rhombohedral Li2O6SbTa [R-3] by DFT-LDA => theoretical E_g 2.61 eV
monoclinic Mg4S3Te [Cm] by PET-MAD-S 1.6 (machine-learned potential) => G_Hill 18.08 GPa, Hill-averaged Young's modulus 48.49 GPa, Voigt-Reuss-Hill Poisson ratio ν_VRH 0.341, v_L (polycrystal) 5.321 km/s, polycrystalline transverse sound velocity 2.612 km/s, Debye temperature (elastic) 298.1 K
hexagonal Al2GaInO6 [P-6m2], at 6 GPa by GGA-PBEsol => CBM effective mass 0.28 m₀
trigonal AsGa2P [P3m1], on the lattice of In2PAs by PET-OMat-S+D3(BJ) (machine-learned potential) => C44 29.72 GPa, Voigt-Reuss-Hill Poisson ratio ν_VRH -0.046, v_L (polycrystal) 4.062 km/s, polycrystalline transverse sound velocity 2.935 km/s, Debye temperature (elastic) 314.6 K
orthorhombic Al12NbTaTi2 [Pmmm] by SevenNet-l3i5 (machine-learned potential) => formation energy per atom -0.41 eV/atom
trigonal CoNiRuSi6 [P3m1] by vdW-DF (remark: doubtful: it includes the strain energy of another functional's geometry) => formation energy per atom -0.13 eV/atom
PbMnCl2I2, sheet by r2SCAN meta-GGA => net magnetic moment μ 0.83 μB per atom
orthorhombic Ag3W4 [Fmm2] by EAM (force field) (remark: without LO-TO splitting) => top zone-centre optical mode 223 cm-1
yavapaiite-type BaGeO8P2 by GGA-PBEsol => theoretical E_g 4.42 eV
monoclinic Nb3S8Ta [P2/m], -2% biaxial strain in the (001) plane by PBE+D3(BJ) => d_max from S to its first coordination shell 2.459 Å, ε_⊥ (normal to the (001) plane) 0.644 %
orthorhombic CoNiPt [Imm2], +1.5% uniaxial strain along [100] by GGA-PBEsol => mean atomic volume 12.2 Å³ per atom
monoclinic Pt7Si8Ti [Pm] by r2SCAN meta-GGA (remark: doubtful: a label or description may not fit the structure that was computed) => lattice parameter a 8.243 Å, lattice constant c 8.248 Å
InGaS2 [R3m] by PBE+D3(BJ) => bulk modulus 32 GPa
tetragonal O9Pb3Ti2Zr [P4mm] by HSE06 hybrid DFT => theoretical smallest valence-to-conduction band gap at the same k-point 3.922 eV
BiSbSe2 [P3m1] by r²SCAN+rVV10 (remark: doubtful: it includes the strain energy of another functional's geometry) => formation energy per atom -0.26 eV/atom
wurtzite InSb [P6_3mc], at 0.5 GPa by SevenNet-l3i5 (machine-learned potential) => mean atomic volume 36.1 Å³ per atom; vs measured: InSb (F-43m) at ambient pressure: volume 33.85 Å³/atom (diffraction)
CsCl-type RuSi, +3.6% shear strain between [001] and [110] by PET-OMat-S (machine-learned potential) => strain energy E_s 4.492 meV/atom, stress in shear 3.186 GPa
rhombohedral Al3GaO6 [R3] by PBE0@PBE => theoretical E_g 7.07 eV; vs measured: Al3GaO6 (alloy, R-3c): band gap 7.88 eV (film, XPS energy-loss onset)
TlGaSTe [Fmmm], at 1 GPa by r2SCAN meta-GGA => lattice parameter a 7.176 Å, unit-cell parameter b 10.07 Å, lattice constant c 11.46 Å, density ρ 6.955 g cm⁻³, average nearest-neighbor distance ⟨d_NN⟩ 2.825 Å, average distance from the Tl site to its 4 nearest neighbors 2.774 Å
monoclinic GaSn2 [P2] by r2SCAN meta-GGA (remark: doubtful) => D(E) averaged from about 0.4 eV below to about 0.4 eV above E_F 0.420 states/eV per atom
tetragonal HfO4Ti [I-4m2] by r²SCAN+rVV10 (remark: doubtful) => CBM effective mass 0.84 m₀
rhombohedral ClHLi2 [R-3m], +2% uniaxial strain along [1-100] by PBE0@PBE => theoretical smallest valence-to-conduction band gap at the same k-point 5.680 eV
orthorhombic Br5CdClCs2Sn [Amm2] by MACE-MPA-0 (machine-learned potential) => mean atomic volume 37.5 Å³ per atom
InSb3Te6, nanosheet by r2SCAN meta-GGA (remark: doubtful) => ionization energy 5.28 eV
tetragonal MnNa2Sb2Zn [P-4m2], +2% biaxial strain in the (001) plane by GGA-PBE => lattice parameter a 4.506 Å, lattice constant c 7.427 Å, density ρ 4.513 g cm⁻³, average nearest-neighbor distance ⟨d_NN⟩ 2.939 Å, minimum distance from Sb to its nearest neighbors 2.784 Å, d_max from Sb to its first coordination shell 2.784 Å
rhombohedral Cu4Ni [R-3m] by GGA-PBEsol => mean atomic volume 11.0 Å³ per atom
orthorhombic Br5ClCs2Pb2 [Fmm2] by DFT-LDA => frequency of the lowest Γ-point optical mode (negative values denote imaginary frequencies) 19.40 cm-1
BaMg4La [F-43m] by PET-MAD-S 1.6 (machine-learned potential) => bulk modulus 31 GPa
monoclinic CaMgOS [Cm] by BLYP (remark: doubtful: the cells may differ in a second way, such as a distortion that only some of them made, so their differences needn't come from the stated change) => energy relative to the R3m ordering -74.38 meV/atom
rhombohedral IrNiSi4 [R-3m] by PET-OMat-S (machine-learned potential) => G_Hill 33.18 GPa, Hill-averaged Young's modulus 93.00 GPa, C11 195.4 GPa, C12 131.6 GPa, C13 137.4 GPa, C33 213.9 GPa
rhombohedral MgSe2Zn [R3m] by DFT-LDA => bulk modulus 63 GPa
monoclinic Bi2Ge2Te5 [Cm], +1% biaxial strain in the (100) plane by GGA-PBE => lattice parameter a 13.91 Å, unit-cell parameter b 6.276 Å, lattice constant c 9.857 Å, density ρ 6.471 g cm⁻³, average nearest-neighbor distance ⟨d_NN⟩ 2.881 Å, minimum distance from Te to its nearest neighbors 2.747 Å; vs measured: unstrained Bi2Ge2Te5 (trigonal, P-3m1): density 7.17 g/cm³ (293 K, calculated from lattice parameters)